Calculated properties

With HSE06, we obtain for ScSbO₄ (No. 65) (-3% biaxial strain parallel to (010), zero out-of-plane strain) a calculated smallest direct gap of 4.096 eV.
With PBE0-1/3, we obtain for MgAl2O4 (Cmcm) a volume of 8.4 Å³/atom. Experimentally, MgAl2O4 (Fd-3m) has a volume of 9.42 Å³/atom (diffraction).
With SevenNet-0 (machine-learned potential), we obtain for NbRu₃ (No. 25) a formation energy of -0.07 eV/atom.
With MACE-MPA-0+D3(BJ) (machine-learned potential), we obtain for silicon phosphide (No. 160) a volume of 20.0 Å³/atom. Measurements on SiP (Cmc21) find a volume of 20.64 Å³/atom (293 K, diffraction).